Calculated properties

| crystal | case | functional | result | lab value |
|---|---|---|---|---|
| rock-salt LiCl | at 2 GPa | PET-MAD-S 1.6+D3(BJ) (machine-learned potential) | mean κ_lat (T = 300 K) 6.929 W/mK; directionally averaged lattice thermal conductivity at 300 K without isotope scattering 7.210 W/mK | - |
| hexagonal CdS | - | PET-OMat-S (machine-learned potential) | mean κ_lat (T = 300 K) 14.89 W/mK; κ_lat ⊥ c at 300 K 14.51 W/mK; κL,c(300 K) 15.66 W/mK; directionally averaged lattice thermal conductivity at 300 K without isotope scattering 15.61 W/mK | thermal conductivity = 20 W/(m K) (283 K, handbook value), thermal conductivity = 14 W/(m K) (greenockite, in the basal plane), thermal conductivity = 16 W/(m K) (greenockite, along c) |